Computed values

With GW (G₀W₀@PBEsol), we obtain for zinc telluride in F-43m (2 GPa) a calculated bandgap of 2.43 eV. Experimentally, ZnTe (F-43m) at ambient pressure has a band gap of 2.3 eV (bulk).

Calculations on Lu in P63/mmc with DFT-PBEsol yield a 300 K lattice-scattering resistivity in the basal plane of 53.37 μΩ cm, a phonon resistivity ρph parallel to c at T = 300 K of 24.47 μΩ cm, an electron-phonon coupling constant λ of 0.571 and a mean free path of electrons at 300 K of 2.705 nm. In experiments on Lu (P63/mmc), the resistivity is 76.6 μΩ cm (in the basal plane, 295 K, handbook value), the resistivity is 34.7 μΩ cm (single crystal, along c, 298 K) and the electron–phonon coupling constant is 0.31.

With PET-OMAD-S (machine-learned potential), we obtain for CaNi2Si2 in I4/mmm (remark: without LO-TO splitting) a highest optical phonon frequency at Γ of 357 cm⁻¹.

Calculations on Li4MgZn3As4 in P-43m with PET-OMAD-S (machine-learned potential) yield a Voigt–Reuss–Hill shear modulus of 39.07 GPa, a Young's modulus E in the Hill approximation of 94.39 GPa, a largest normal-mode wavenumber at the simulation cell's Brillouin-zone center of 390.6 cm⁻¹, an energy relative to the composition-weighted average of LiZnAs and LiMgAs in their F-43m forms of 11.88 meV per atom, a Poisson's ratio (Hill) of 0.208 and a polycrystalline P-wave velocity of 4.955 km s⁻¹.

With WC, we obtain for NaLi2Bi in Fm-3m (fixed NaLi2Sb cell) a hole eff. mass (directional harmonic avg.) of 0.140 m0.

With PET-OMAD-S (machine-learned potential), we obtain for InGa2AlAs4 in I-42m a K0 of 61 GPa.

With MACE-MPA-0 (machine-learned potential), we obtain for ZnCS3 in R-3c a ΔEf of 0.02 eV atom⁻¹.

With DFT-PBEsol, we obtain for NaN3 in R-3m (at 3 GPa) a C11 of 47.61 GPa, a C12 of 26.14 GPa, a C13 of 35.75 GPa, a C33 of 132.7 GPa and a C44 of -17.08 GPa.

Calculations on cubic Laves phase HfNi2 with DFT-PBE yield a near-Fermi-level density of states (DOS, window half-width ≈ 0.2 eV) of 0.628 states/eV per atom.

With DFT-PBE, we obtain for HfZr2N3 in P-3m1 a near-Fermi-level density of states (DOS, window half-width ≈ 0.2 eV) of 0.318 states/eV per atom.

Calculations on Si5Sn in R32 with PET-MAD-S 1.6 (machine-learned potential) yield a C44 of 20.86 GPa, a Poisson's ratio (Hill) of 0.393, a polycrystalline P-wave velocity of 4.602 km s⁻¹, a polycrystalline transverse sound velocity of 1.931 km s⁻¹ and a θD from the mean sound velocity of 249.8 K.

With DFT-PBE, we obtain for GaAlP2 in P-4m2 an atomic volume of 20.9 Å^3/atom.